First-principles data

According to r2SCAN, NaAgI6 (P-1) has an atomic volume of 44.7 Å^3/atom.
According to PET-OMAD-S (machine-learned potential), Mg2BeZn2Te5 (I-4m2) (uniaxial strain ∥ [110]: -0.8%) has an atomic volume of 28.7 Å^3/atom.
At the PBEsol level, Mn2CuSi (F-43m) (remark: doubtful) shows a density of 7.355 g/cm^3, a ⟨dNN⟩ of 2.454 Å, a lattice constant a of 5.667 Å and a mean distance d_avg of the 8 nearest atoms from the Cu site of 2.454 Å.
At the HSE06 level, Ca5PdAg4 (P4/mmm) (uniaxial strain ∥ [100]: +1%) shows an atomic volume of 25.6 Å^3/atom.
According to r2SCAN+rVV10, HfAuGeSi (P4/nmm) (remark: doubtful: it includes the strain energy of another functional's geometry) has a ΔEf of -0.33 eV/atom.
According to HSE06, B4BiAsSb2 (Amm2) (-0.8% biaxial strain in the (001) plane) has a first-shell As bond distance (max.) of 2.185 Å and an out-of-plane strain normal to (001) of 0.461 %.
At the SOGGA level, Nb5WCo4 (P4/mmm) (+1.5% uniaxial strain along [001]) shows an atomic volume of 14.3 Å^3/atom.
According to LDA+SOC, NaCl-type LuBi (uniaxial strain ∥ [001]: -1.5%) has a computed bandgap of 0.00 eV. Measurements on unstrained LuBi (Fm-3m) find a band gap of 0 eV (metallic, no gap).
At the PBEsol level, rock-salt CdS (Fm-3m) ((111) in-plane biaxial strain of +2.4%) shows an atomic volume of 20.2 Å^3/atom. In the lab, unstrained CdS (F-43m) shows a volume of 24.81 Å³/atom (diffraction).
At the r2SCAN+rVV10 level, Sn5Te7 (P-3m1) shows a density of electronic states g(E) within roughly 0.4 eV on either side of the Fermi level of 0.491 states/eV per atom.
At the mBEEF level, NiGaSe2 (P-4m2) (6 GPa) shows an atomic volume of 19.5 Å^3/atom.
At the r2SCAN level, Ti2Ta3V3 (Immm) shows a lattice constant a of 3.174 Å, a unit cell dimension b of 4.449 Å, a unit cell dimension c of 18.22 Å, a density of 10.21 g/cm^3, a ⟨dNN⟩ of 2.702 Å and a shortest V–X distance (X in the first shell) of 2.682 Å.
According to r2SCAN+rVV10, Ta4MoSSe9 (R3m) ((0001) in-plane biaxial strain of +1.2%) has an out-of-plane strain normal to (0001) of -0.463 %.
At the WC level, Mn2Ag2AsS6 (C2/m) (C2/m order with 67% unlike pairs) (remark: not the ground state) shows a density of electronic states g(E) within roughly 0.4 eV on either side of the Fermi level of 0.541 states/eV per atom, a spin polarization near the Fermi level of -54.30 % and a largest local magnetic moment (spin contribution) of 1.829 μ_B.
According to r2SCAN, HfCuPb (Pnma) ((100) in-plane biaxial strain of +1%) has a first-shell Hf bond distance (max.) of 3.408 Å and an out-of-plane strain normal to (100) of -0.854 %.
At the PET-OMat-S (machine-learned potential) level, Cr4AgCdSe8 (F-43m) shows an atomic volume of 22.4 Å^3/atom.